DFT results

Sr3Nb2O8 (space group R-3m) was studied in PBEsol ΔSCF, scaled to measurement (remark: in a strongly distorted host), where its predicted lowest Ce³⁺ 4f → 5d excitation energy equals 3.42 eV.